Computed values

Crystal & Space group & System & Functional & Remark & Atomic volume [Å3/atom] & measured \\
\hline
Y3Tl & Pm-3m & +0.75% biaxial strain in the (111) plane & TPSS & - & 28.6 & - \\
ZnSiO3 (zinc metasilicate) & Pmma & - & rev-vdW-DF2 & - & 11.5 & ZnSiO3 (C2/c): volume = 11.05 Å³/atom (diffraction) \\
Re3Ir & Pm-3m & - & SOGGA & - & 14.3 & - \\
Mg6BeTe7 & R3 & - & HSE06 & - & 31.8 & - \\
NbTi3C2N2 & R3m & -3% strain applied along the [11-20] axis & PBEsol & - & 9.8 & - \\
Nb2Ta2S5Se3 & P3m1 & at 3 GPa & rev-vdW-DF2 & - & 18.9 & - \\
Co3Ir3Mo2 & Pm & - & r2SCAN & - & 13.2 & - \\
Zr2Co3Ni & R-3m & - & r²SCAN+rVV10 & - & 13.3 & - \\
HNiO2 & Pmn21 & - & r²SCAN+rVV10 & - & 8.0 & - \\
In5Cu3Co2 & P3m1 & 8 GPa & PBEsol & doubtful: the cell isn't fully relaxed & 15.7 & - \\
SnAgCu & R-3m & - & PET-OMat-S (machine-learned potential) & - & 19.8 & - \\
ordered Sn1.5Si1.5Pb & P3m1 & 3 GPa & PET-OMAD-S (machine-learned potential) & - & 28.4 & - \\